Y2NiSi4O12 [C2/m, no. 12]
functional: PBE+U
volume per atom: 12.6 Å3/atom

BaSrTi2O6 (BST50) [Fm-3m, no. 225], -4.5% [111] uniaxial strain
functional: PET-OMat-S (machine-learned potential)
volume per atom: 12.4 Å3/atom

MnSe (manganese selenide) [I-4m2, no. 119]
functional: PBE
volume per atom: 24.5 Å3/atom
measured: MnSe (P63mc): volume 24.70 Å³/atom (diffraction)

ordered RuGe0.25Si0.75 [R3, no. 146]
functional: MACE-MPA-0 (machine-learned potential)
volume per atom: 13.6 Å3/atom

CaMnSb2 [I4/mmm], at 8 GPa
functional: MACE-MPA-0 (machine-learned potential)
volume per atom: 22.0 Å3/atom

ordered In0.5Ga0.5As [Cm, no. 8], -1% (001) biaxial strain
functional: PET-MAD-S 1.6 (machine-learned potential)
volume per atom: 25.2 Å3/atom

ordered Sn0.25Si0.25Ge0.5 [P-4m2, no. 115], -1% [100] uniaxial strain
functional: PBE
volume per atom: 25.7 Å3/atom

ordered Ta0.5Nb0.5C [P-6, no. 174], +0.8% (0001) biaxial strain
functional: r2SCAN
volume per atom: 12.3 Å3/atom

Ti2Ta3C5 [C2/m, no. 12]
functional: r2SCAN
volume per atom: 10.8 Å3/atom

BaAg2ZrTe4 [Cmm2, no. 35]
functional: PBE
volume per atom: 35.6 Å3/atom

Ga4As3F3 [C2, no. 5]
functional: PET-MAD-S 1.6 (machine-learned potential)
volume per atom: 18.7 Å3/atom

WTaSe3Te [P3m1, no. 156], -1.6% [11-20] uniaxial strain
functional: optB86b-vdW
volume per atom: 22.3 Å3/atom